Computed values

ordered Hg$_{0.6}$Zn$_{0.4}$Se$_{0.2}$Te$_{0.8}$ (R3m, #160) was studied in PET-OMAD-S (machine-learned potential) (remark: without LO-TO splitting), where its highest optical phonon frequency at Γ equals 189 cm^-1.

Within DFT-HSE06, GaLi$_{2}$ (Cmcm, #63) (remark: without LO-TO splitting) is found to have a highest optical phonon frequency at Γ of 413 cm^-1.

Within DFT-PBEsol, SnAgLaSr (F$\bar{4}$3m, #216) (remark: without LO-TO splitting) is found to have a highest optical phonon frequency at Γ of 128 cm^-1.

Within GFN1-xTB (tight binding), In2Al2P3As (R3m) (+1.5% biaxial strain in the (0001) plane) (remark: without LO-TO splitting) is found to have a highest optical phonon frequency at Γ of 383 cm^-1.

Experimentally, unstrained InAs (F-43m) has a highest zone-centre phonon of 215 cm⁻¹ (polycrystal, far-infrared reflectivity). NaCl-type InAs (under biaxial strain of +2% in the (001) plane) was studied in DFT-HSE06 (remark: without LO-TO splitting), where its highest optical phonon frequency at Γ equals 129 cm^-1.

Hg$_{6}$MgTe$_{7}$ (R3m, #160) (uniaxially strained by -1.6% along [0001]) was studied in DFT-r2SCAN (remark: without LO-TO splitting), where its highest optical phonon frequency at Γ equals 258 cm^-1.

Within DFT-r2SCAN, MgTiCuZn (F-43m) (+1% biaxial strain in the (110) plane) (remark: without LO-TO splitting) is found to have a highest optical phonon frequency at Γ of 294 cm^-1.

Within DFT-HSE06, NaAgAl2S4 (I-4) (remark: without LO-TO splitting) is found to have a highest optical phonon frequency at Γ of 445 cm^-1.

ordered In$_{0.5}$Ga$_{0.5}$As$_{0.5}$Sb$_{0.5}$ (Pmm2, #25) (uniaxially strained by -4.5% along [100]) was studied in DFT (LDA) (remark: without LO-TO splitting), where its highest optical phonon frequency at Γ equals 248 cm^-1.

Within DFT-r2SCAN, Be$_{2}$C$_{3}$ (Pnnm, #58) (remark: without LO-TO splitting) is found to have a highest optical phonon frequency at Γ of 1880 cm^-1.

Within MACE-MPA-0+D3(BJ) (machine-learned potential), PbLaSbO$_{6}$ (P312, #149) (remark: without LO-TO splitting) is found to have a highest optical phonon frequency at Γ of 623 cm^-1.

Within DFT-PBEsol, CoPt2Ni (P2/m) (remark: without LO-TO splitting) is found to have a highest optical phonon frequency at Γ of 255 cm^-1.